Simulation summary

formula; space group; measured; method; result
cubic (NH4)2CrCl6; Fm-3m; -; DFT-HSE06; magnitude of the largest Cr magnetic moment within atomic spheres 2.02 μB
Sr5Cr3F19; P1; -; DFT-HSE06; magnitude of the largest Cr magnetic moment within atomic spheres 2.42 μB
ZnNiCoO(PO4)2; Pnma; -; DFT-HSE06; "magnitude of the largest Co magnetic moment within atomic spheres 2.19 μB; magnitude of the largest Ni magnetic moment within atomic spheres 1.67 μB; magnitude of the largest O magnetic moment within atomic spheres 0.25 μB"
cubic Sr2MgTcO6; Fm-3m; -; DFT-HSE06; magnitude of the largest Tc magnetic moment within atomic spheres 0.55 μB
cubic K2NaVCl6; Fm-3m; -; DFT-HSE06; magnitude of the largest V magnetic moment within atomic spheres 1.74 μB
Li3PaZr2S6; C2/m; -; DFT-HSE06; "magnitude of the largest Pa magnetic moment within atomic spheres 0.75 μB; magnitude of the largest Zr magnetic moment within atomic spheres 0.40 μB"
monoclinic Ba2V5O8(PO4)4; Cm; -; DFT-HSE06; magnitude of the largest V magnetic moment within atomic spheres 0.66 μB
triclinic Fe(H3PO4)2(H2PO4)2; P-1; -; DFT-HSE06; magnitude of the largest Fe magnetic moment within atomic spheres 3.49 μB
monoclinic CaFeGe2O6; P21/c; CaFeGe2O6 (C2/c): ordered moment = 4.4 μB (for Fe, 4 K, neutron powder diffraction); DFT-HSE06; magnitude of the largest Fe magnetic moment within atomic spheres 3.42 μB
triclinic MgV4O8F4; P1; -; DFT-HSE06; magnitude of the largest V magnetic moment within atomic spheres 0.75 μB
rhombohedral Na3CoSc3O8; R-3m; -; DFT-HSE06; magnitude of the largest Co magnetic moment within atomic spheres 1.14 μB
monoclinic Li3Ag3CuF8; C2/m; -; DFT-HSE06; magnitude of the largest Cu magnetic moment within atomic spheres 0.82 μB
FeInTeO6; P42nm; -; DFT-HSE06; magnitude of the largest Fe magnetic moment within atomic spheres 4.09 μB
LiScVCl6; P-31c; -; DFT-HSE06; magnitude of the largest V magnetic moment within atomic spheres 2.49 μB
orthorhombic V(OH)F; P212121; -; DFT-HSE06; magnitude of the largest V magnetic moment within atomic spheres 2.29 μB
Li2CuCo2O6; C2/m; -; DFT-HSE06; "magnitude of the largest Cu magnetic moment within atomic spheres 0.52 μB; magnitude of the largest O magnetic moment within atomic spheres 0.14 μB"